Simulation summary

We ran PBE+D3(BJ) on ZrNBr (Pmmn, no. 59) and found that its density is 4.793 g/cm³, its mean distance to the nearest neighbour is 2.345 Å, its lattice constant a is 3.603 Å, its lattice constant b is 4.108 Å, its lattice constant c is 8.667 Å and its mean distance from the Br site to its 2 nearest neighbours is 2.757 Å. As measured, ZrNBr (Pmmn) has a = 4.116, b = 3.581, c = 8.701 Å (on the paper's own axes).
We ran DFT-PBE on TiV₂Ni₃ (P3̄, no. 147) and found that its lattice constant a is 7.143 Å and its lattice constant c is 5.096 Å.
We ran SevenNet-l3i5 (machine-learned potential) on Pb₃Hf₂O₇ (I4/mmm, no. 139) and found that its lowest optical phonon at the zone centre (negative if imaginary) is -97.45 cm⁻¹.
When ZrVTe₈ (P422, no. 89) is calculated with DFT-PBE (remark: doubtful: it includes the strain energy of another functional's geometry), the formation energy is -0.3 eV/atom.
We ran PET-OMAD-S+D3(BJ) (machine-learned potential) on wurtzite InN (P63mc) and found that its lowest optical phonon at the zone centre (negative if imaginary) is 77.85 cm⁻¹.
We ran DFT-PBE on InGaZnO₄ (R3m, no. 160) (+2.4% axial strain along [112̄0] at fixed cross-section) and found that its energy relative to the unstrained cell is 4.492 meV/atom and its uniaxial stress, positive in tension is 5.172 GPa.
When Rb₂MnI₆O₁₈ (R3̄, no. 148) is calculated with PBE+U, the lattice constant a is 11.61 Å and the lattice constant c is 11.70 Å.
We ran DFT-r2SCAN on HfWO₄ (Cmmm, no. 65) and found that its theoretical band gap is 0.0 eV.
We ran r²SCAN+rVV10 on rock-salt NaBr ((001) plane strained biaxially by +1.2%) (remark: doubtful) and found that its lowest optical phonon at the zone centre (negative if imaginary) is 135.8 cm⁻¹.
When Sb₂PClI₂ (Pmc2₁, no. 26) is calculated with DFT (LDA), the formation energy is -0.4 eV/atom.
When B₄NP₃ (Pmm2, no. 25) is calculated with DFT-r2SCAN, the theoretical band gap is 0.9 eV.
When Sn₂Ge₃Se₂Te₃ (Cm, no. 8) ((001)-plane biaxial strain: +3%, cell clamped out of plane) is calculated with PET-OMAD-S (machine-learned potential), the energy relative to the unstrained cell is 13.28 meV/atom and the mean in-plane stress, positive in tension is 2.434 GPa.
When Sr₂GaTaO₆ (Fm3̄m, no. 225) is calculated with DFT-HSE06, the theoretical band gap is 5.5 eV.
We ran DFT-PBE on InGa₅N₅Sb (P3m1, no. 156) and found that its formation energy is -0.3 eV/atom.
We ran DFT-PBEsol on In₃PAs₂ (P3m1, no. 156) (remark: doubtful: the k-mesh, or the interpolation on it, may be too coarse) and found that its shear modulus (Hill average) is 24.80 GPa, its Young's modulus (Hill average) is 65.25 GPa, its elastic constant C11 is 96.30 GPa, its elastic constant C12 is 45.86 GPa, its Poisson's ratio (Hill average) is 0.316 and its Vickers hardness (empirical estimate) is 3.745 GPa.
When GeC (P3m1) (-4.5% biaxial strain in the (0001) plane, other dimensions held) is calculated with DFT (LDA), the theoretical smallest direct gap is 3.301 eV.
We ran DFT-PBE on Au₂CuInSn (P3m1, no. 156) ((112̄0) plane strained biaxially by -4.5%) and found that its density of states within about 0.2 eV of the Fermi level is 0.322 states/eV per atom, its energy relative to the unstrained cell is 18.29 meV/atom and its mean in-plane stress, positive in tension is -3.485 GPa.
When ZrTiSi₂ (Pmm2, no. 25) is calculated with PET-OMAD-S (machine-learned potential) (remark: doubtful), the bulk modulus is 124 GPa.
We ran DFT (LDA) on alpha-Ge₃N₄ ((0001) plane strained biaxially by +3%) and found that its volume is 13 Å³/atom.
We ran DFT (LDA) on MgZnO₂ (P3m1, no. 156) and found that its hole mass (harmonic mean over directions) is 0.901 m_e.
We ran PBEsol0 on rhombohedral BaTiO₃ ((0001)-plane biaxial strain: +4.5%, cell clamped out of plane) and found that its theoretical smallest direct gap is 5.378 eV. Measurements on unstrained BaTiO3 (tetragonal, P4mm) find a smallest direct gap of 3.05 eV (single crystal, 298 K, from k^2 extrapolation, optical absorption edge).
When MoSeTe (P6̄m2, no. 187) is calculated with DFT-PBE (remark: doubtful), the hole mass (harmonic mean over directions) is 0.982 m_e.
We ran DFT-r2SCAN on alpha-Sn and found that its volume is 35 Å³/atom. In experiments on it, the volume is 34.19 Å³/atom (diffraction).
When Ge₂SbGaTe₅ (P3m1, no. 156) ((0001)-plane biaxial strain: -1.5%, cell clamped out of plane) is calculated with rev-vdW-DF2, the mean distance to the nearest neighbour is 2.906 Å, the shortest distance from Te to its first shell of neighbours is 2.769 Å and the longest distance from Te to its first shell of neighbours is 3.165 Å.
We ran DFT-PBE on Rb₄GaVF₁₂ (P3̄m1, no. 164) (-3% uniaxial deformation along [0001]) (remark: doubtful) and found that its hole mass (harmonic mean over directions) is 6.604 m_e.
We ran TPSS on Ta₂Nb₅C₇ (C2/m, no. 12) (33% unlike-species pairs, C2/m ordering) and found that its density of states within about 0.4 eV of the Fermi level is 0.343 states/eV per atom.
We ran DFT-r2SCAN on MgSe (P6₃mc, no. 186) (in the MgS lattice) (remark: doubtful) and found that its electron effective mass is 0.40 m_e.
When ScGa₃C (Pm3̄m, no. 221) is calculated with DFT-PBEsol, the volume is 16 Å³/atom.
When delta-Al₃Ni₂ (P3̄m1, no. 164) is calculated with DFT-PBEsol, the formation energy is -0.6 eV/atom. In experiments on it, the formation enthalpy is -282.4 kJ/mol (hexagonal, 298 K).
We ran MACE-MPA-0 (machine-learned potential) on Ni2GeSi (Pmm2) (+1.5% uniaxial strain along [100]) (remark: doubtful) and found that its energy relative to the unstrained cell is 0.400 meV/atom and its uniaxial stress, positive in tension is 0.706 GPa.
When an atomically thin sheet of LaLuGeI₂ is calculated with DFT-PBEsol, the theoretical band gap is 0.2 eV.
We ran r²SCAN+rVV10 on SnGeS₄ (P3̄m1, no. 164) and found that its electron effective mass is 0.40 m_e.